First-principles data

MS0 predicts that ordered MgS$_{0.5}$Te$_{0.5}$ (space group Fdd2, #43) has a mean atomic volume of 27.7 Å3/atom. r2SCAN+D3(BJ) predicts that boron iodide (space group P6$_3$/m, #176) (pressure: 8 GPa) has a mean atomic volume of 27.3 Å3/atom. PET-OMat-S (machine-learned potential) predicts that TiCu$_2$Al (space group P6$_3$/mmc, #194) ((0001) plane strained biaxially by +1.5%) has a mean atomic volume of 14.4 Å3/atom. Experiment gives unstrained TiCu2Al (Fm-3m) a volume of 13.66 Å³/atom (diffraction). LDA predicts that SrCd$_6$As$_2$ (space group P4/mmm, #123) (pressure: 3 GPa) has a mean atomic volume of 20.9 Å3/atom. r²SCAN predicts that In$_5$N$_2$Sb$_3$ (space group Immm, #71) (remark: doubtful: the cells may differ in a second way, such as a distortion that only some of them made, so their differences needn't come from the stated change) has a mean atomic volume of 23.1 Å3/atom. HSE06+D3 gives C2H4FNS (space group P-1) (at 2 GPa) a mean atomic volume of 10.1 Å3/atom. PET-OMat-S+D3(BJ) (machine-learned potential) predicts that La$_2$GeI$_2$ (space group R$\bar{3}$m, #166) (pressure: 6 GPa) has a mean atomic volume of 31.2 Å3/atom. Measurements on La2GeI2 (R-3m) at ambient pressure find a volume of 37.51 Å³/atom (diffraction). CHGNet 0.3.0 (machine-learned potential) predicts that HfFeNi$_6$ (space group P4/mmm, #123) (ε_[001] = -1%, uniaxial) has a mean atomic volume of 11.8 Å3/atom.